Computed values

Task: estimate the SevenNet-0 (machine-learned potential) result for orthorhombic Cu2HgGeS4 in Pmn2_1, #31 (at 12 GPa).
Answer: V/N 18.0 Å3/atom
When Cu2HgGeS4 (I-42m) at ambient pressure is measured, the volume is 19.84 Å³/atom (diffraction).

Task: estimate the GW (G₀W₀@PBEsol) result for CsAgS3 in C2/c (-1% biaxial strain in the (001) plane).
Answer: theoretical VBM–CBM gap 2.71 eV

Q: What does hybrid DFT (HSE06) give for monoclinic TaW7 in C2/m, #12 (uniaxial strain ∥ [100]: -0.8%)?
A: The theoretical VBM–CBM gap is 0.00 eV.

Task: estimate the DFT (r2SCAN) result for tetragonal MnCu4Hg5 in P4/mmm, #123 (-2.4% equibiaxial strain in (001)).
Answer: V/N 16.5 Å3/atom

Q: What does DFT-PBEsol give for monoclinic Ga4TaNb3O16 in C2, #5 ([001] axis strained by -3.6%, remaining dimensions unchanged)?
A: The theoretical VBM–CBM gap is 3.24 eV.

Q: What does r2SCANh give for Tl2Te in P-3m1 (+4.5% biaxial strain in the (0001) plane, other dimensions held)?
A: The theoretical VBM–CBM gap is 0.85 eV.

Task: estimate the DFT (r2SCAN) result for orthorhombic Y3Cu4Ge4 in Immm, #71.
Answer: lattice parameter along the a axis 4.187 Å, unit-cell parameter b 6.624 Å, unit-cell edge length c 13.88 Å, volumetric mass density 7.002 g/cc, average distance from each atom to its closest neighbor 2.616 Å and min. Cu–1NN distance 2.473 Å

Q: What does HSE06+D3(BJ) give for monoclinic C2H5N7O4 in P2_1/c, #14?
A: The softest optical mode frequency at q = 0 (negative if unstable) is 40.40 cm-1.

Task: estimate the AM05 result for trigonal SrMg2P2O8 in P-3, #147.
Answer: average electron effective mass 0.48 m₀

Task: estimate the HSE06+D3 result for cubic Kr (krypton) in Fm-3m, #225.
Answer: lattice parameter along the a axis 6.020 Å, volumetric mass density 2.551 g/cc, average distance from each atom to its closest neighbor 4.257 Å, min. Kr–1NN distance 4.257 Å and d_max from Kr to its first coordination shell 4.257 Å
When Kr (Fm-3m) is measured, a = 5.69 Å (fcc, at low temperature). When Kr (solid, Fm-3m) is measured, the density is 3.07 g/cm³ (solidified gas).

Q: What does rev-vdW-DF2 give for monoclinic VPtTe4 in P2/m, #10?
A: The net magnetic moment μ is 0.26 Bohr magnetons per atom.

Q: What does revTPSS give for trigonal VTi2Si2C5 in P3m1, #156?
A: The electronic density of states near the Fermi level (within about 0.2 eV) is 0.466 states/eV per atom, the spin polarisation in the vicinity of the Fermi level is 24.43 % and the largest local magnetic moment (spin contribution) is 0.391 μ_B.

Task: estimate the PET-OMat-S (machine-learned potential) result for ScGa2InN4 in Pmm2.
Answer: V/N 13.5 Å3/atom

Q: What does optB88-vdW give for cubic Ba4Pt in Pm-3m, #221 (+1.5% equibiaxial strain in (001))?
A: The electronic density of states near the Fermi level (within about 0.2 eV) is 0.788 states/eV per atom.

Q: What does vdW-DF-cx give for W2Fe6SiGe3 in I4mm (+2.4% biaxial strain in the (001) plane)?
A: The electronic density of states near the Fermi level (within about 0.4 eV) is 0.706 states/eV per atom.

Q: What does HSE06@PBE give for monoclinic HfSi3O8 in C2/m, #12?
A: The theoretical smallest direct gap is 5.521 eV.